Simulation summary

Task: estimate the DFT (PBE) result for Ni2TeO6 (space group P42/mnm).
Answer: density of states within about 0.4 eV of the Fermi level 0.424 states/eV per atom

Task: estimate the PBE+D3(BJ) result for PbSn9 (space group C2) (at 4 GPa).
Answer: volume 26.5 Å³/atom

Q: What does MACE-MPA-0 (machine-learned potential) give for LuMnHg2 (space group P4/mmm)?
A: The shear modulus (Hill average) is 27.01 GPa, the Young's modulus (Hill average) is 70.92 GPa, the Poisson's ratio (Hill average) is 0.313, the longitudinal speed of sound in a polycrystal is 2.833 km/s, the transverse speed of sound in a polycrystal is 1.479 km/s and the elastic Debye temperature is 177.9 K.

Q: What does DFT (PBE) give for B2AlN3 (space group I-4m2)?
A: The elastic constant C33 is 593.0 GPa and the elastic constant C44 is 241.0 GPa.

Q: What does DFT (PBEsol) give for TaN (space group P63/mmc)?
A: The bulk modulus is 354 GPa.
When TaN (P-6m2) is measured, the bulk modulus is 369 GPa (powder, synchrotron XRD in a diamond anvil cell to 41 GPa).

Q: What does DFT (LDA) give for MgIn3 (space group P4/mmm) (started as P4/mmm)?
A: The elastic constant C33 is 65.58 GPa, the elastic constant C44 is 11.41 GPa, the Poisson's ratio (Hill average) is 0.384, the longitudinal speed of sound in a polycrystal is 3.086 km/s, the transverse speed of sound in a polycrystal is 1.340 km/s and the elastic Debye temperature is 156.9 K.

Task: estimate the MACE-MPA-0 (machine-learned potential) result for Sc2ZnO4 (space group R3m).
Answer: shear modulus (Hill average) 55.48 GPa, Young's modulus (Hill average) 147.8 GPa, elastic constant C11 238.9 GPa, elastic constant C12 140.1 GPa, elastic constant C13 89.31 GPa and elastic constant C33 216.5 GPa

Q: What does DFT (PBEsol) give for ZrMoH (space group Amm2)?
A: The formation energy is -0.15 eV/atom.

Q: What does DFT (PBE) give for AgCu2Al (space group R-3m) (P = 16 GPa)?
A: The density of states within about 0.2 eV of the Fermi level is 0.260 states/eV per atom.

Q: What does MACE-MPA-0 (machine-learned potential) give for C11b tungsten disilicide (-1.5% biaxial strain in (100), no Poisson relaxation)?
A: The energy relative to the unstrained cell is 15.19 meV/atom and the mean in-plane stress, positive in tension is -12.40 GPa.

Q: What does DFT (r2SCAN) give for SiTi (space group I-4m2)?
A: The density of states within about 0.2 eV of the Fermi level is 0.352 states/eV per atom and the mean Fermi velocity is 4.132 10⁵ m/s.

Q: What does GFN1-xTB (tight binding) give for hexagonal-diamond germanium (space group P63/mmc)?
A: The lowest optical phonon at the zone centre (negative if imaginary) is 49.04 cm⁻¹.